Computed values

When TiTe2 (1T-CdI2 type, P-3m1) is measured, the work function is 5.5 eV ((001) face, very-low-energy electron diffraction). An ultrathin sheet of titanium telluride TiTe2 [P63mc, hexagonal] (4-layer-thick film) was studied in r²SCAN+D3(BJ)-ATM+SOC, where its work function equals 4.95 eV.

The (11-20) surface of vanadium gallium oxide VGaO2 [R-3m, rhombohedral] (8.3 Å thin film) was studied in r2SCAN, where its work function equals 3.92 eV.